DFT results

With hybrid DFT (HSE06), we obtain for orthorhombic Cs2B4O7 in Fdd2 a calculated least direct gap of 5.82 eV.
With r2SCAN+rVV10, we obtain for orthorhombic bromine pentafluoride in Cmc21 a volume of 14.3 Å³/atom.
With DFT (r2SCAN), we obtain for trigonal CaMg7B2 in P3m1 a formation energy of -0.04 eV/atom.
Calculations on orthorhombic NaAgSe in Pnma with hybrid DFT (HSE06) yield a calculated least direct gap of 0.83 eV.
With DFT (r2SCAN), we obtain for orthorhombic Ti2BeSi in Amm2 a highest vibration at Γ, without the longitudinal shift of 635 cm⁻¹, a lowest optical vibration of 226 cm⁻¹ and a root-mean-square frequency of the vibrations of 354 cm⁻¹.
With AMSET in r2SCAN with spin-orbit coupling, we obtain for half-Heusler ScPtSb in F-43m a Seebeck coefficient with 10¹⁹ electrons per cm³ at 300 K by AMSET of -462 μV/K.
Calculations on cubic ScCuZnAl in F-43m with DFT (r2SCAN) yield a formation energy of -0.41 eV/atom.
With hybrid DFT (HSE06), we obtain for cubic IrSbTe in P213 a calculated least direct gap of 1.61 eV.
With r2SCAN+rVV10, we obtain for orthorhombic LiTiNSe in Pmmn a density of 4.30 g/cm³ and an energy above competing phases of -22 meV/atom.
With DFT-PBEsol, we obtain for Na5Sb2H in Amm2 a calculated least direct gap of 0.60 eV.
Calculations on hexagonal Nd3HfAs5 in P63/mcm with r2SCAN+rVV10 yield a highest plasma frequency of 5.31 eV and a ratio of the highest to the middle plasma frequency of 3.1.
With DFT (r2SCAN), we obtain for rhombohedral CsTlH in R-3m a formation energy of -0.19 eV/atom.
With r2SCAN+rVV10, we obtain for CaNiSi in Pnma a width of the hyperbolic range of photon energy of 0.00 eV, a chroma C* of 3, a lightness L* of 68, a redness a* of 1, a yellowness b* of -3 and a least plasma energy over polarisations of 3.40 eV.
With DFT-PBE, we obtain for orthorhombic YbAg4 in Pnma a volume of 20.9 Å³/atom.
With DD-r2SCANH with spin-orbit coupling, we obtain for orthorhombic LiCaSb in Pnma a calculated band gap of 1.32 eV.
With DFT (r2SCAN), we obtain for CuInTe2 in I-42d a volume of 30.3 Å³/atom. As measured, it has a volume of 29.33 Å³/atom (diffraction).
With r2SCAN, averaged at 300 K, we obtain for tetragonal Cu2BeSiSe4 in I-4 a mean hole mass of 0.73 mₑ.
With DFT (r2SCAN), we obtain for cubic Li2ZnSi in F-43m a volume of 13.5 Å³/atom. In the lab, Li2ZnSi (P-3m1) shows a volume of 16.06 Å³/atom (diffraction).
With DFT (r2SCAN), we obtain for tetragonal SrAg4Cd2 in I4/mmm a density of 8.27 g/cm³, an energy above competing phases of -6 meV/atom, a cohesive energy of 2.41 eV/atom and a states at Fermi level of 0.35 per eV per atom.
Calculations on CaSnTe2 in R-3m with r2SCAN+rVV10 yield a volume of 32.5 Å³/atom.
Calculations on hexagonal LaZnPO in P63mc with DFT (r2SCAN) yield a formation energy of -2.04 eV/atom.
Calculations on trigonal Ac2GeCl2 in P-3m1 with hybrid DFT (HSE06) yield a calculated band gap of 1.04 eV.
Calculations on cubic NbPdZn2 in Fm-3m with DFT (r2SCAN) yield a density of 9.20 g/cm³, an energy above competing phases of 256 meV/atom, a cohesive energy of 3.51 eV/atom and a states at Fermi level of 0.60 per eV per atom.
Calculations on Li7Mn2O6F3 in P-31m with a learned potential, Reuss's bound at 300 K, on a structure that the potential relaxed and DFT didn't yield a Reuss bulk modulus at 300 K by a learned potential of 98 GPa.